First-principles data

Formula & Symmetry & experimental value & Functional & Cell volume per atom [Å³ per atom] \\
\hline
YSb(BO$_{3}$)$_{2}$ & R$\bar{3}$, #148 & - & PBE & 12.4 \\
Ba$_{2}$Zn$_{2}$Sb$_{3}$As & P4mm, #99 & - & r²SCAN+rVV10 & 28.4 \\
NaVCl2F4 & C2/m & - & r²SCAN & 20.7 \\
Ba2Co2O5 & I4/mmm & - & r²SCAN+U & 14.2 \\
Ti$_{5}$Sn$_{3}$C & P6$_{3}$/mcm, #193 & - & r²SCAN & 17.0 \\
Th$_{2}$SeS$_{3}$ & Pmc2$_{1}$, #26 & - & r²SCAN & 23.3 \\
K$_{3}$ScO$_{2}$I$_{2}$ & P$\bar{1}$, #2 & - & r²SCAN & 31.1 \\
NiSeS & P2$_{1}$3, #198 & - & r²SCAN & 16.8 \\
Yb2Y3P4 & R-3m & - & r²SCAN & 25.1 \\
Ni$_{2}$PdO$_{4}$ & Cmmm, #65 & - & r²SCAN+U & 10.7 \\
Sr$_{2}$(PO$_{4}$)F & I$\bar{4}$2d, #122 & - & r²SCAN & 14.7 \\
C14 TaCo2 & P63/mmc & TaCo2 (Fd-3m): volume = 12.59 Å³/atom (diffraction) & r²SCAN & 12.8 \\